Fe2SbTe (space group P-6m2) (uniaxially strained by +1.6% along [0001], zero transverse strain) was studied in HSE06, where its largest spin moment on one atom equals 2.544 μB.
GeSi2N4 (space group P21/m) (uniaxial [001] strain of +2.4%) was studied in GFN1-xTB (tight binding), where its hole mass (harmonic mean over directions) equals 2.269 m_e, its energy relative to the unstrained cell equals 4.457 meV/atom and its uniaxial stress, positive in tension equals 5.088 GPa.
Sc2InAl2N5 (space group R3m) (R3m site ordering, fraction of unlike pairs = 12%) was studied in r2SCAN, where its hole mass (harmonic mean over directions) equals 0.818 m_e.
Pt2GeSi (space group Pmc21) (under +3% shear between [100] and [001]) was studied in PBE, where its mean distance to the nearest neighbour equals 2.443 Å, its shortest distance from Si to its first shell of neighbours equals 2.404 Å and its longest distance from Si to its first shell of neighbours equals 3.015 Å.
Within r2SCAN, PbTiO2S (space group P4/mmm) is found to have a volume of 15 Å³ per atom.
In the lab, unstrained LiNbO3 (R-3) shows a volume of 11.26 Å³/atom (diffraction). ilmenite lithium niobate (under biaxial strain of +1.2% in the (0001) plane) was studied in PBE, where its volume equals 12 Å³ per atom.
Within PET-OMat-S (machine-learned potential), In2MnFeO6 (space group R3) (remark: not the ground state; without LO-TO splitting) is found to have a top optical phonon of 552 cm⁻¹.
Fe6Zn2CSe (space group P4/mmm) was studied in PBEsol, where its density of states within about 0.2 eV of the Fermi level equals 0.832 states/eV per atom, its spin polarisation near the Fermi level equals -44.21 % and its largest spin moment on one atom equals 2.363 μB.
CsNaH2O2 (space group Pm) was studied in PBE+D3 (remark: without LO-TO splitting), where its top optical phonon equals 3650 cm⁻¹.
Experimentally, unstrained CsO2 (I4/mmm) has a highest zone-centre phonon of 1137 cm⁻¹ (300 K, Raman). tetragonal cesium superoxide (under biaxial strain of +1% in the (001) plane) was studied in LDA (remark: without LO-TO splitting), where its top optical phonon equals 1205 cm⁻¹.
cubic spinel zinc indate was studied in r2SCAN, where its bulk modulus equals 157 GPa.
Within PBE, zinc blende aluminum arsenide (space group F-43m) (uniaxial [001] strain of +4.5%) is found to have an energy relative to the unstrained cell of 11.21 meV/atom and a uniaxial stress, positive in tension of 3.549 GPa.